| crystal | symmetry | method | remark | E_f [eV per atom] | lab value |
|---|---|---|---|---|---|
| CdSeSn₂Te₂ | P2₁/m | PBE | - | -0.33 | - |
| AlGaIn₂O₆ | Cm | optB88-vdW | doubtful: it includes the strain energy of another functional's geometry | -2.17 | - |
| Fe3Rh | Fm-3m | r²SCAN+rVV10 | doubtful: it includes the strain energy of another functional's geometry | -0.13 | - |
| CdGe₂P₄Sn | Cm | PBEsol | - | 0.19 | - |
| Zr4CSb4 | I4/mmm | PBE | doubtful: it includes the strain energy of another functional's geometry | 0.00 | - |
| AgMn₆N₂Zn | P4/mmm | PBE | doubtful: it includes the strain energy of another functional's geometry | -0.10 | - |
| Y2In2AlN5 | R-3m | LAK | doubtful: it includes the strain energy of another functional's geometry | -0.87 | - |
| C₂MoTa | P4/mmm | PBEsol | - | -0.29 | - |
| Mn₃Sn₂Zr₃ | P6̄m2 | AM05 | - | 0.00 | - |
| Ca₂FeO₆P | Cmc2₁ | PBE+U | - | -2.85 | - |
| A15 triniobium tin | - | TPSS | doubtful: it includes the strain energy of another functional's geometry | -0.22 | NbSn0.3333 (alloy, Pm-3n): formation enthalpy -21.59 kJ/mol, or -0.1678 eV/atom (298 K, Knudsen effusion mass spectrometry at high temperature) |
| Ga4PAs3 | R3m | PET-OMat-S+D3(BJ) (machine-learned potential) | - | -0.31 | - |